DFT results

Ca₃₆RhN₁₁Te₁₈ in P321
functional: HSEsol
average volume per atom: 24.5 A^3/atom

Mg₂As₂O₇ in P2₁/c
functional: r2SCAN
average volume per atom: 11.7 A^3/atom
experiment: Mg2As2O7 (C2/m): volume = 11.77 Å³/atom (diffraction)

SmRu2Si2 in P4/nmm
functional: r2SCAN
average volume per atom: 16.9 A^3/atom

NaSr₇Zn₈O₁₆ in Cm
functional: r2SCAN
average volume per atom: 13.6 A^3/atom

BaVO2(SeO3)F in Pbca
functional: r2SCAN
average volume per atom: 15.5 A^3/atom
experiment: volume = 15.45 Å³/atom (293 K, diffraction)

LiHoGe₂Te₄ in Cmmm
functional: r²SCAN+rVV10
average volume per atom: 27.1 A^3/atom

Ni₉O₁₄ in P-1
functional: r²SCAN+U
average volume per atom: 10.2 A^3/atom

NiIn₈Se₆ in Pnnm
functional: r²SCAN+rVV10
average volume per atom: 26.1 A^3/atom